{"formula": "V2AlC MAX phase", "sg": "P63/mmc", "xc": "DFT-LDA", "D(E) averaged from about 0.2 eV below to about 0.2 eV above EF [states/eV per atom]": 0.578}
{"formula": "NaZnAs", "sg": "P4/nmm", "case": "Ga substitutional on Zn, 1 in every 8 substituted", "xc": "DFT-LDA", "remark": "doubtful: it includes the strain energy of another functional's geometry", "substitution energy E_sub [eV]": 0.58}
{"formula": "tantalum diselenide (TaSe2)", "case": "neutral missing Se atom in a sheet, 36-atom host supercell", "xc": "r2SCAN meta-GGA", "D(E) averaged from about 0.4 eV below to about 0.4 eV above EF [states/eV per atom]": 0.286}
{"formula": "Mg4Sb2O", "sg": "I4/mmm", "xc": "vdW-DF", "remark": "doubtful: it includes the strain energy of another functional's geometry", "formation energy per atom [eV/atom]": -1.03}
{"formula": "VCrSe2", "sg": "P-3m1", "xc": "DFT (PBEsol)", "remark": "not the ground state", "D(E) averaged from about 0.2 eV below to about 0.2 eV above EF [states/eV per atom]": 0.994, "Fermi velocity averaged over the Fermi surface [10⁵ m/s]": 2.319, "electron spin polarization in an energy window around EF [%]": 39.93, "maximum local spin moment [Bohr magnetons]": 2.984}
{"formula": "zinc-blende cadmium telluride", "case": "(110) face, film thickness 11.7 Å", "xc": "DFT (PBE)", "VBM depth below vacuum [eV]": 5.28, "experimental value": "ionisation energy = 5.8 eV ((110) face)"}
{"formula": "TiPdGe", "sg": "P31m", "case": "neutral C at an interstitial site, relative to the pure elements, supercell of 27 atoms", "xc": "r2SCAN meta-GGA", "ΔEf [eV]": 1.38}
{"formula": "MoPAs", "sg": "Cmc21", "xc": "DFT (PBE)", "computed energy band gap [eV]": 0.00}